Simulation summary

At the DFT (PBEsol) level, Sc2SbSe [P4/mmm] (remark: without LO-TO splitting) shows a highest phonon wavenumber at q = 0 (without LO–TO splitting) of 267 cm⁻¹.
At the rigid-ion Morse (force field) level, ZnSnO3 [#38] (remark: without LO-TO splitting) shows a highest phonon wavenumber at q = 0 (without LO–TO splitting) of 813 cm⁻¹.
At the DFT (PBEsol) level, BaCaZnTe3 [#63] (remark: without LO-TO splitting) shows a highest phonon wavenumber at q = 0 (without LO–TO splitting) of 207 cm⁻¹.
At the hybrid DFT (HSE06) level, Ag3AsSe4 [#215] ((111) in-plane biaxial strain of -1.6%) (remark: without LO-TO splitting) shows a highest phonon wavenumber at q = 0 (without LO–TO splitting) of 269 cm⁻¹.
According to PET-OMAD-S (machine-learned potential), Ga4AsPSb2 [#82] (+0.5% uniaxial strain parallel to [100]) (remark: without LO-TO splitting) has a highest phonon wavenumber at q = 0 (without LO–TO splitting) of 337 cm⁻¹.
At the PET-OMat-S (machine-learned potential) level, LaTiZnGe2 [#119] (remark: without LO-TO splitting) shows a highest phonon wavenumber at q = 0 (without LO–TO splitting) of 266 cm⁻¹.
According to GFN1-xTB (tight binding), Ti3N [#167] (remark: without LO-TO splitting) has a highest phonon wavenumber at q = 0 (without LO–TO splitting) of 335 cm⁻¹.
According to hybrid DFT (HSE06), ordered HfGa0.5Al1.5 [#166] (remark: without LO-TO splitting) has a highest phonon wavenumber at q = 0 (without LO–TO splitting) of 476 cm⁻¹.
According to DFT (r2SCAN), Ta3Ru4Cu [#47] (+1.5% uniaxial strain parallel to [001]) (remark: without LO-TO splitting) has a highest phonon wavenumber at q = 0 (without LO–TO splitting) of 231 cm⁻¹.
At the DFT (PBEsol) level, Pb2VO4 [I4/mmm] (remark: without LO-TO splitting) shows a highest phonon wavenumber at q = 0 (without LO–TO splitting) of 525 cm⁻¹.
At the DFT (PBEsol) level, BaYZn2Ge2 [P-3m1] (remark: without LO-TO splitting) shows a highest phonon wavenumber at q = 0 (without LO–TO splitting) of 243 cm⁻¹.
According to DFT (PBEsol), CuAuAgIn [#119] (remark: without LO-TO splitting) has a highest phonon wavenumber at q = 0 (without LO–TO splitting) of 163 cm⁻¹.
At the optB88-vdW level, beta-NiAl (remark: without LO-TO splitting) shows a highest phonon wavenumber at q = 0 (without LO–TO splitting) of 278 cm⁻¹.
When Nb3Sb (Pm-3n) at ambient pressure is measured, the highest zone-centre phonon is 257 cm⁻¹ (single crystal, 283 K, Raman scattering). According to DFT (r2SCAN), Nb3Sb [Pm-3n] (at 8 GPa) (remark: without LO-TO splitting) has a highest phonon wavenumber at q = 0 (without LO–TO splitting) of 263 cm⁻¹.
According to DFT (r2SCAN), CdBi2PbO6 [#146] (remark: without LO-TO splitting) has a highest phonon wavenumber at q = 0 (without LO–TO splitting) of 550 cm⁻¹.
As measured, unstrained Si (4-layer polytype, P63/mmc) has a highest zone-centre phonon of 516 cm⁻¹ (powder, Raman at room temperature). According to DFT-LDA, 2H-Si ((0001) in-plane biaxial strain of +0.75%) (remark: without LO-TO splitting) has a highest phonon wavenumber at q = 0 (without LO–TO splitting) of 504 cm⁻¹.
At the PET-OMAD-S (machine-learned potential) level, Pb3Hg2SSe4 [#160] (remark: without LO-TO splitting) shows a highest phonon wavenumber at q = 0 (without LO–TO splitting) of 208 cm⁻¹.
According to MACE-MPA-0 (machine-learned potential), YZn2GaAl [#44] (remark: without LO-TO splitting) has a highest phonon wavenumber at q = 0 (without LO–TO splitting) of 251 cm⁻¹.
According to DFT-LDA, Mo2CrS2Se4 [#156] (remark: not the ground state; doubtful; without LO-TO splitting) has a highest phonon wavenumber at q = 0 (without LO–TO splitting) of 477 cm⁻¹.
According to DFT (PBEsol), MoPt2-type CrNi2 [#71] (remark: without LO-TO splitting) has a highest phonon wavenumber at q = 0 (without LO–TO splitting) of 288 cm⁻¹.
According to DFT (PBEsol), Ga2AlB2P5 [R3m] (remark: without LO-TO splitting) has a highest phonon wavenumber at q = 0 (without LO–TO splitting) of 750 cm⁻¹.
At the HSE06+D3(BJ) level, Pb2Ca2IBr7 [Cm] (remark: without LO-TO splitting) shows a highest phonon wavenumber at q = 0 (without LO–TO splitting) of 221 cm⁻¹.
According to DFT (r2SCAN), VGaF6 [#148] ((0001) in-plane biaxial strain of +1.5%) (remark: without LO-TO splitting) has a highest phonon wavenumber at q = 0 (without LO–TO splitting) of 654 cm⁻¹.
According to SevenNet-0 (machine-learned potential), ZrAuCu [#107] (remark: without LO-TO splitting) has a highest phonon wavenumber at q = 0 (without LO–TO splitting) of 201 cm⁻¹.